## InTaO2 [P-6m2, hexagonal]
PBE results
density of states within about 0.2 eV of the Fermi level: 0.349 states/eV per atom
shear modulus (Hill average): 54.04 GPa
Young's modulus (Hill average): 136.8 GPa
elastic constant C11: 269.5 GPa
elastic constant C12: 110.7 GPa
elastic constant C13: -8.14 GPa

## ordered NiGe0.5Si0.5 [P4/mmm, tetragonal]
WC results
density of states within about 0.2 eV of the Fermi level: 0.558 states/eV per atom
mean Fermi velocity: 5.136 10⁵ m/s

## LiGe2C4 [Amm2, orthorhombic]
r2SCAN results
density of states within about 0.2 eV of the Fermi level: 0.288 states/eV per atom

## hcp gold, under +1.8% shear between [1-100] and [0001]
PBE results
density of states within about 0.2 eV of the Fermi level: 0.310 states/eV per atom
mean Fermi velocity: 12.76 10⁵ m/s
energy relative to the unstrained cell: 0.450 meV/atom
shear stress: 0.450 GPa

## Hf4C3N [Pm-3m, cubic]
LDA results
density of states within about 0.2 eV of the Fermi level: 0.174 states/eV per atom

## ZnSn2CuO4 [P4mm, tetragonal], P = 2 GPa
r²SCAN+rVV10 results
density of states within about 0.2 eV of the Fermi level: 0.200 states/eV per atom

## WTaTe4, atomically thin sheet, +2% in-plane biaxial strain
revPBE results
density of states within about 0.2 eV of the Fermi level: 0.623 states/eV per atom

## Cd2BaS3 [Cmmm, orthorhombic]
PBE+D3 results
density of states within about 0.2 eV of the Fermi level: 0.066 states/eV per atom

## CdGeS3 [R3m]
LDA results
density of states within about 0.2 eV of the Fermi level: 0.435 states/eV per atom

## Y2BiO2 [I4/mmm], -0.75% biaxial strain in the (001) plane
PBEsol results
remark: doubtful
density of states within about 0.2 eV of the Fermi level: 0.116 states/eV per atom

## rock-salt hafnium nitride
PBE results
density of states within about 0.2 eV of the Fermi level: 0.312 states/eV per atom
mean Fermi velocity: 10.66 10⁵ m/s
shear modulus (Hill average): 154.6 GPa
Young's modulus (Hill average): 389.4 GPa
elastic constant C11: 585.1 GPa
elastic constant C12: 112.9 GPa
experiment: shear modulus 202 GPa (cubic), Young's modulus 420 GPa (ceramic, 298 K, 5% porosity), C11 679 GPa (rock salt), C12 119 GPa (295 K, neutron scattering)

## β1-trinickel silicide
revTPSS results
remark: doubtful
density of states within about 0.2 eV of the Fermi level: 0.462 states/eV per atom

## ordered Hf0.5Zr0.5 [P-6m2, hexagonal], +2% equibiaxial strain in (0001)
PBEsol results
density of states within about 0.2 eV of the Fermi level: 0.886 states/eV per atom
mean Fermi velocity: 3.141 10⁵ m/s
energy relative to the unstrained cell: 9.527 meV/atom
mean in-plane stress, positive in tension: 3.423 GPa

## ordered PdPtSe0.5S0.5Te [P3m1, trigonal]
revTPSS results
density of states within about 0.2 eV of the Fermi level: 0.504 states/eV per atom

## AlMnLa2Se6 [P4/mmm, tetragonal]
r2SCAN results
remark: doubtful
density of states within about 0.2 eV of the Fermi level: 0.096 states/eV per atom
spin polarisation near the Fermi level: 81.04 %
largest spin moment on one atom: 3.713 μB

## rock-salt gadolinium nitride
PBEsol results
density of states within about 0.2 eV of the Fermi level: 0.059 states/eV per atom
spin polarisation near the Fermi level: 72.42 %
largest spin moment on one atom: 6.810 μB
experiment: GdN (Fm-3m): ordered moment 7 μB (film, 79.4 nm, for Gd, SQUID saturation magnetisation)

## Ti4WC5 [R-3m, rhombohedral], +3% equibiaxial strain in (10-10)
r²SCAN+rVV10 results
density of states within about 0.2 eV of the Fermi level: 0.214 states/eV per atom
energy relative to the unstrained cell: 33.93 meV/atom
mean in-plane stress, positive in tension: 17.20 GPa

## hexagonal tungsten carbide [P-6m2, hexagonal]
PBE results
density of states within about 0.2 eV of the Fermi level: 0.144 states/eV per atom

## ordered CdSe0.5Te0.5 [R-3m, rhombohedral], +2.4% (0001) biaxial strain, out-of-plane dimension fixed
PBEsol results
density of states within about 0.2 eV of the Fermi level: 0.355 states/eV per atom
mean Fermi velocity: 4.239 10⁵ m/s
energy relative to the unstrained cell: 10.82 meV/atom
mean in-plane stress, positive in tension: 2.956 GPa

## ordered HfSi1.5Ge0.5C2 [R3m, rhombohedral]
LDA results
density of states within about 0.2 eV of the Fermi level: 0.181 states/eV per atom

## moncheite (platinum ditelluride)
PBEsol results
density of states within about 0.2 eV of the Fermi level: 0.412 states/eV per atom
mean Fermi velocity: 5.823 10⁵ m/s
Drude plasma energy (mean over directions): 4.806 eV
Drude plasma energy (in the basal plane): 4.994 eV
Drude plasma energy (along c): 4.406 eV
resistivity times mean free path, ρλ (mean over directions): 16.23 10⁻¹⁶ Ω m²
experiment: plasma energy 3.43 eV (in the basal plane, 10 K, Drude-Lorentz fit to infrared conductivity), plasma energy 3.43 eV (in the basal plane, at 10 K, from infrared reflectivity, on a single crystal)

## RhTi [P-6m2, hexagonal]
PBEsol results
density of states within about 0.2 eV of the Fermi level: 1.471 states/eV per atom
mean Fermi velocity: 2.638 10⁵ m/s

## Sn2Co3PtSi2 [Pm, monoclinic], using the PtCo3Ge2Si2 cell parameters
PBEsol results
density of states within about 0.2 eV of the Fermi level: 0.487 states/eV per atom

## NbZrO4 [P-4m2, tetragonal]
vdW-DF-cx results
density of states within about 0.2 eV of the Fermi level: 0.650 states/eV per atom